{"formula": "ScReNi4", "sg": "F-43m", "xc": "r2SCAN meta-GGA", "net magnetic moment μ [μB/atom]": 0.66}
{"formula": "Ba2V3O9", "sg": "P21", "xc": "r2SCAN+D3(BJ)-ATM", "net magnetic moment μ [μB/atom]": 0.07}
{"formula": "MnFeAl2", "sg": "Fm-3m", "xc": "DFT (PBEsol)", "net magnetic moment μ [μB/atom]": 0.66, "measured": "MnFeAl2 (alloy, Pm-3m): saturation moment per atom 0.4725 μB (5 K, vibrating sample magnetometry)"}
{"formula": "Fe3PbSb2", "sg": "P-6m2", "xc": "BEEF-vdW", "net magnetic moment μ [μB/atom]": 1.25}
{"formula": "Mn3AgN", "sg": "P-4m2", "xc": "HSE06 hybrid DFT", "net magnetic moment μ [μB/atom]": 0.00}
{"formula": "copper metasilicate", "sg": "Pmma", "case": "+1.5% strain applied along the [010] axis", "xc": "PBEsol+SOC", "remark": "not the ground state", "net magnetic moment μ [μB/atom]": 0.20}
{"formula": "MnCo3Al2", "sg": "P4/mmm", "xc": "r2SCAN+SOC", "net magnetic moment μ [μB/atom]": 0.78}
{"formula": "Co2CrTe4", "sg": "P-42m", "xc": "vdW-DF-cx", "remark": "not the ground state", "net magnetic moment μ [μB/atom]": 0.26}
{"formula": "LaEr2In3", "sg": "P4/mmm", "xc": "DFT (PBEsol)", "net magnetic moment μ [μB/atom]": 0.83}
{"formula": "LiLa2RuO6", "sg": "C2/m", "xc": "DFT (PBEsol)", "remark": "not the ground state", "net magnetic moment μ [μB/atom]": 0.30}
{"formula": "GdScO3", "sg": "Pnma", "case": "-3% uniaxial strain along [001], other dimensions held", "xc": "DFT (PBEsol)", "net magnetic moment μ [μB/atom]": 1.40}
{"formula": "NiSnF6", "sg": "R-3", "case": "-3% uniaxial deformation along [0001], cell otherwise fixed", "xc": "DD-r2SCANH", "net magnetic moment μ [μB/atom]": 0.25}
{"formula": "ordered CoPt4Zn0.5Cd0.5", "sg": "I4/mmm", "case": "pressurized to 15 GPa", "xc": "PBEsol+SOC", "net magnetic moment μ [μB/atom]": 0.42}
{"formula": "TaNb2Co2Mo", "sg": "Cmmm", "case": "in the TaNb2W2Mo lattice", "xc": "PBEsol+SOC", "net magnetic moment μ [μB/atom]": 0.39}
{"formula": "Mo3S4Se2", "sg": "P3m1", "case": "in the Zr3S4Se2 lattice", "xc": "DFT-LDA", "net magnetic moment μ [μB/atom]": 0.00}
{"formula": "CsOsF6", "sg": "R-3", "case": "+3% uniaxial strain along [1-100], other dimensions held", "xc": "DFT (PBEsol)", "net magnetic moment μ [μB/atom]": 0.38}
{"formula": "Fe2Ni3Pt", "sg": "P4/mmm", "xc": "HSE06 hybrid DFT", "remark": "doubtful: it relaxed to a cell whose proportions differ from the given one's by over 8%", "net magnetic moment μ [μB/atom]": 1.61}
{"formula": "Heusler MnCo2Si", "sg": "Fm-3m", "case": "+1.5% biaxial strain in the (110) plane", "xc": "DFT (PBEsol)", "net magnetic moment μ [μB/atom]": 1.25, "measured": "unstrained MnCo2Si (Fm-3m): saturation moment per atom 1.27 μB (ground state)"}
{"formula": "paramontroseite vanadium dioxide", "case": "+1% equibiaxial strain in (001)", "xc": "r2SCAN meta-GGA", "net magnetic moment μ [μB/atom]": 0.33}
{"formula": "CrSnO2", "sg": "P63/mmc", "case": "-0.75% biaxial strain in the (11-20) plane", "xc": "HSE06 hybrid DFT", "net magnetic moment μ [μB/atom]": 0.74}
{"formula": "nickel tungstate", "sg": "P2/c", "case": "+2% equibiaxial strain in (001)", "xc": "PBEsol0", "remark": "not the ground state", "net magnetic moment μ [μB/atom]": 0.33}
{"formula": "PbMnF6", "sg": "R-3", "xc": "HSE06 hybrid DFT", "net magnetic moment μ [μB/atom]": 0.38}
{"formula": "WTi2S5Te", "sg": "P3m1", "xc": "HSEsol", "net magnetic moment μ [μB/atom]": 0.07}
{"formula": "Cs2MnCl5Br", "sg": "I4mm", "xc": "SCAN+rVV10", "net magnetic moment μ [μB/atom]": 0.33}